Calculated properties

Formula; Symmetry; System; experimental value; Method; Atomic volume [Å³ per atom]
AuAg2Pd; P-6m2; -; -; AM05; 16.3
Be; P63/mmc; at 4.5 GPa; Be (P63/mmc) at ambient pressure: volume = 8.11 Å³/atom (diffraction); DFT (PBEsol); 7.6
trigonal HfTaN2; P-3m1; -; -; MACE-MPA-0 (machine-learned potential); 11.4
monoclinic NaLi2Co3O6; C2/m; -; -; PET-OMAD-S (machine-learned potential); 8.4
tetragonal GaAlN2; P4/mmm; biaxial ε∥ = -2.4%, (001) plane; -; PBE+D3; 8.7
trigonal CaGaSiH; P3m1; biaxial ε∥ = +1.5%, (0001) plane; unstrained CaGaSiH (P3m1): volume = 17.26 Å³/atom (diffraction); r2SCAN meta-GGA; 17.4
fluorite-type SrCl2; Fm-3m; -; volume = 28.23 Å³/atom (diffraction); PET-OMat-S (machine-learned potential); 29.1
CuAu-ordered Ga2PAs; P-4m2; -; -; GFN1-xTB (tight binding); 23.2
cubic Nb (columbium); Im-3m; -; volume = 17.98 Å³/atom (diffraction); LAK; 19.3
hcp elemental magnesium; -; biaxial ε∥ = +1.5%, (0001) plane; unstrained Mg (P63/mmc): volume = 23.24 Å³/atom (diffraction); r2SCAN meta-GGA; 23.1
A15 trivanadium silicide; -; at a pressure of 3 GPa; V3Si (Pm-3n) at ambient pressure: volume = 13.03 Å³/atom (diffraction); r2SCAN meta-GGA; 12.6
K; Im-3m; at 4 GPa; K (Im-3m) at ambient pressure: volume = 71.77 Å³/atom (66 K, diffraction); r²SCAN+rVV10; 46.6
tetragonal TiCoCu2; P4mm; -; -; PET-OMat-S (machine-learned potential); 12.6
L12 LuPt3; Pm-3m; -; volume = 16.33 Å³/atom (diffraction); PET-MAD-S 1.6 (machine-learned potential); 16.7
zinc-blende GaAs; F-43m; at 2 GPa; GaAs (F-43m) at ambient pressure: volume = 22.59 Å³/atom (diffraction); GFN1-xTB (tight binding); 23.2
trigonal In3P2As; P3m1; -; -; DFT (PBEsol); 26.3